NiCu$_2$ in Fm-3m, no. 225 | MACE-MPA-0 (machine-learned potential) | energy of formation: 0.46 eV per atom
ordered PdGe$_{0.5}$Si$_{0.5}$ in Pmn2$_1$, no. 31 | WC (remark: doubtful: it includes the strain energy of another functional's geometry) | energy of formation: -0.54 eV per atom
PbGa$_2$O$_4$ in Cc, no. 9, (001) biaxial strain, ε = +0.75% | PET-OMat-S (machine-learned potential) | volume: 16.0 Å³ per atom [measured: unstrained PbGa2O4 (P1): volume = 15.07 Å³/atom (diffraction)]
PbLi$_2$Sn in Fm-3m, no. 225, shear strain of +4.5% between the [110] and [001] directions | GGA-PBE (remark: without LO-TO splitting) | top optical phonon: 283 cm⁻¹